We ran r2SCAN on LiBa4Ta3O12 [Im-3m] and found that its electron effective mass m* is 0.80 m_0. When Ir4HgGa3 [P4/mmm] is calculated with r2SCAN, the calculated bandgap energy is 0.00 eV. We ran r²SCAN+rVV10+SOC on C18H14O2Se2 [P-1] (remark: doubtful) and found that its electron effective mass m* is 1.17 m_0. We ran PBEsol on ZrSi2GeO8 [Cm] and found that its cell volume per atom is 10.5 Å^3/atom. We ran r2SCAN on V2CuZn [Ama2] and found that its calculated bandgap energy is 0.00 eV. When hexagonal Pd₃Al [P6₃/mmc] is calculated with r2SCAN, the electronic DOS in a window of about ±0.2 eV centered on the Fermi energy is 0.723 states/eV per atom. When tetragonal Ta₄RhSn [I422] is calculated with r2SCAN, the bulk modulus B is 208 GPa. We ran r2SCAN on tetragonal V₃B₂ [P4/mbm] (-0.8% (001) biaxial strain) and found that its electronic DOS in a window of about ±0.2 eV centered on the Fermi energy is 0.324 states/eV per atom, its strain energy Es is 2.441 meV/atom and its mean biaxial stress (tension positive) is -5.064 GPa. When tetragonal LuFeNO [P4/mmm] is calculated with OFR2, the electronic DOS in a window of about ±0.2 eV centered on the Fermi energy is 0.580 states/eV per atom, the mean Fermi speed is 2.051 10⁵ m/s, the spin polarization ratio near the Fermi energy is -77.91 % and the highest spin moment of any atom is 3.468 μB. When β-quartz-type aluminum phosphate is calculated with LAK (remark: doubtful: it includes the strain energy of another functional's geometry), the E_f is -2.93 eV/atom. Experimentally, AlPO4 (phase not stated) has a formation enthalpy of -1733.8 kJ/mol (single crystal, 298 K). We ran CHGNet 0.3.0+D3(BJ) (machine-learned potential) on chalcostibite copper antimony disulfide (-1.2% [010] uniaxial strain) (remark: doubtful: it relaxed to a cell whose proportions differ from the given one's by over 8%) and found that its strain energy Es is 0.307 meV/atom and its uniaxial stress (tension positive) is -0.382 GPa. When monoclinic KO₃Cl is calculated with r2SCAN, the cell volume per atom is 16.9 Å^3/atom. Experimentally, it has a volume of 17.05 Å³/atom (diffraction). When tetragonal PtNi₄ [I4/m] (+0.8% (001) biaxial strain) is calculated with LDA, the electronic DOS in a window of about ±0.2 eV centered on the Fermi energy is 1.582 states/eV per atom, the spin polarization ratio near the Fermi energy is -71.55 % and the highest spin moment of any atom is 0.621 μB. When rhombohedral ordered YTe₀.₅S₀.₅ [R3m] is calculated with r2SCAN, the electronic DOS in a window of about ±0.2 eV centered on the Fermi energy is 0.176 states/eV per atom, the mean Fermi speed is 3.282 10⁵ m/s, the G_VRH is 48.96 GPa, the E_VRH is 121.8 GPa, the energy relative to the P63/mmc phase is 15.37 meV/atom and the Poisson's ratio (Voigt–Reuss–Hill average) is 0.244. We ran r2SCAN on Sc2InGaO6 [R3] (+1.5% uniaxial strain along [11-20]) and found that its lattice constant c is 14.15 Å, its calculated density is 5.312 g/cm³, its ⟨dNN⟩ is 2.030 Å, its shortest bond length from Sc to its first coordination sphere is 2.055 Å, its maximum distance from Sc to its first-shell neighbors is 2.212 Å and its average transverse strain is -0.502 %. We ran OFR2 on L10 NiFe [P4/mmm] and found that its electronic DOS in a window of about ±0.2 eV centered on the Fermi energy is 0.590 states/eV per atom, its mean Fermi speed is 5.037 10⁵ m/s, its spin polarization ratio near the Fermi energy is -42.80 % and its highest spin moment of any atom is 2.650 μB. Experimentally, NiFe (alloy, Fm-3m) has an ordered moment of 2.6 μB (for Fe, neutron diffuse scattering).